Calculated properties

Crystal; Space group; Case; Theory; Remark; Formation energy [eV/atom]; observed
BaSrHgAs2; P3m1; -; DFT (PBEsol); -; -0.80; -
Ti4Pt4SnPb3; P-43m; -; DFT (PBEsol); -; -0.60; -
TiMoRe2; Fm-3m; -; PET-OMat-S (machine-learned potential); -; -0.30; -
WAu7; Im-3m; -; DFT (PBE); -; 0.40; -
ordered BaNCSI0.5Cl0.5; Pm; -; DFT (PBEsol); -; -1.02; -
Ge3N4; I-43d; -; PBE+D3(BJ); doubtful: it includes the strain energy of another functional's geometry; 0.00; Ge3N4 (phase not stated): formation enthalpy = -0.0967 eV/atom (298 K)
Ga2AlSb3; P3m1; -; DFT (PBE); -; -0.16; -
ReMo2O9; P-3m1; -; r2SCAN meta-GGA; -; -1.92; -
Hf4Se3STe4; -; sheet; DFT (PBE); -; -1.11; -
NbSiC2; P3m1; -; optB88-vdW; doubtful: it includes the strain energy of another functional's geometry; -0.03; -
ordered Cd0.2Zn0.8S0.2Te0.8; Imm2; -; PET-MAD-S 1.6 (machine-learned potential); -; -0.65; -
Ni2InSb; Pmn21; -; DFT (PBE); -; -0.13; -
CuSnO2; P4mm; sheet, 1-layer; MACE-MPA-0 (machine-learned potential); doubtful: it includes the strain energy of another functional's geometry; -0.95; -
Fe3Co2Ni7; P2/m; -; MACE-MPA-0 (machine-learned potential); -; -0.07; -
BaSi2; P6/mmm; -; optB88-vdW; doubtful: it includes the strain energy of another functional's geometry; -0.33; BaSi2 (Pnma): formation enthalpy = -36.6 kcal/mol, or -0.529 eV/atom (298 K)
ordered Ga0.2Al0.8As; R3m; -; SevenNet-l3i5 (machine-learned potential); -; -0.48; -
BiTeI; P3m1; sheet, 1-layer; PET-MAD-S 1.6+D3(BJ) (machine-learned potential); -; -0.46; -
cubic SrF2; Fm-3m; -; DFT (PBEsol); -; -3.96; formation enthalpy = -289 kcal/mol, or -4.177 eV/atom (298 K)
ordered YSc1.5In0.5AlN4; Pm; -; PET-MAD-S 1.6 (machine-learned potential); -; -1.57; -
Sn2Si3Ge; Cm; -; r2SCAN meta-GGA; -; 0.09; -
VPtSe2Te2; Cm; sheet, 1-layer; PBE+D3(BJ); -; -0.27; -
LaScNb2O8; Cm; -; optB88-vdW; -; -3.46; -
InAlS3; R3c; -; PET-MAD-S 1.6 (machine-learned potential); -; -0.97; -
Na3Sc3Ag6As4P2; P321; -; DFT (PBE); -; -0.55; -
HfZr3N4; Pm-3m; -; r2SCAN meta-GGA; -; -1.93; -
sinoite (Si2N2O); -; -; PBE+D3(BJ); doubtful: it includes the strain energy of another functional's geometry; -1.75; formation enthalpy = -888 kJ/mol (powder, 298.15 K, Knudsen-cell mass spectrometry)
Ag2CuSn; Pmm2; -; r2SCAN meta-GGA; doubtful: it includes the strain energy of another functional's geometry; 0.09; -
Ga4B2Sb5P; P1; -; PET-MAD-S 1.6 (machine-learned potential); -; 0.00; -
ordered Sn0.5Ge2.5N4; Pm; -; SevenNet-l3i5 (machine-learned potential); -; 0.00; -
Ag5CuSn6; R-3; -; PET-OMAD-S (machine-learned potential); -; 0.01; -
CaCoNiAs2; I-4m2; -; WC; doubtful: it includes the strain energy of another functional's geometry; -0.62; -
SrSnP; P4/nmm; -; MACE-MPA-0 (machine-learned potential); -; -0.76; -